Calculated properties

Q: What does r2SCAN give for matlockite-type SrFCl [No. 129]?
A: The Tm is 1173 K.
When it is measured, the melting point is 1235 K (PbFCl type).

Q: What does PBEsol give for chalcopyrite CdGeAs2 [I-42d]?
A: The Tm is 692.1 K.
Experiment gives CdGeAs2 (I-42d) a melting point of 943 K (tetragonal).

Task: estimate the PBEsol result for matlockite PbFCl (at 2 GPa).
Answer: Tm 978.7 K
Experiment gives PbFCl (P4/nmm) at ambient pressure a melting point of 874 K.

Q: What does r2SCAN give for lime (calcia)?
A: The Tm is 2953 K.
When CaO (Fm-3m) is measured, the melting point is 2924 °C, or 3197 K.

Task: estimate the r2SCAN result for B1 barium monotelluride.
Answer: Tm 2121 K
Experimentally, it has a melting point of 1527 °C, or 1800 K.

Task: estimate the r2SCAN result for sylvite (muriate of potash) (at 1 GPa).
Answer: Tm 1142 K
Experimentally, KCl (cubic, Fm-3m) at ambient pressure has a melting point of 1045 K.

Q: What does r2SCAN give for wurtzite mercuric selenide?
A: The Tm is 881.5 K.
Experiment gives HgSe (F-43m) a melting point of 1072 K (handbook value).

Task: estimate the r2SCAN result for rock-salt SrO [Fm-3m].
Answer: Tm 2623 K
Experiment gives it a melting point of 2531 °C (cubic).

Q: What does r2SCAN give for Mg2Pb [Fm-3m]?
A: The Tm is 879.5 K.
When Mg2Pb (Fm-3m) is measured, the melting point is 550 °C (cubic).

Q: What does r2SCAN give for B20 CoSi [P213] (at 6 GPa)?
A: The Tm is 2124 K.
Measurements on CoSi (B20, P213) at ambient pressure find a melting point of 1460 °C, or 1733 K.

Task: estimate the r2SCAN result for rock-salt RbCl [Fm-3m].
Answer: Tm 921.8 K
As measured, it has a melting point of 715 °C.

Task: estimate the r2SCAN result for antifluorite dimagnesium stannide (at 4 GPa).
Answer: Tm 1031 K
In the lab, Mg2Sn (complex cubic, Fm-3m) at ambient pressure shows a melting point of 783 °C.

Task: estimate the r2SCAN result for InCl (indium monochloride) [No. 63].
Answer: Tm 371.7 K
Experimentally, it has a melting point of 225 °C (red form).

Task: estimate the r2SCAN result for B2 potassium bromide.
Answer: Tm 570.1 K
In the lab, KBr (rock-salt, Fm-3m) shows a melting point of 1015 K.

Task: estimate the r2SCAN result for rock-salt sodium fluoride (at 8 GPa).
Answer: Tm 1874 K
In experiments on NaF (villiaumite, Fm-3m) at ambient pressure, the melting point is 992 °C.

Q: What does r2SCAN give for LiF [Fm-3m] (at 10 GPa)?
A: The Tm is 1936 K.
When LiF (rock-salt, Fm-3m) at ambient pressure is measured, the melting point is 848 °C.

Q: What does r2SCAN give for β-mercuric sulfide [No. 216]?
A: The Tm is 787.7 K.
Experimentally, it has a melting point of 820 °C (β (black)).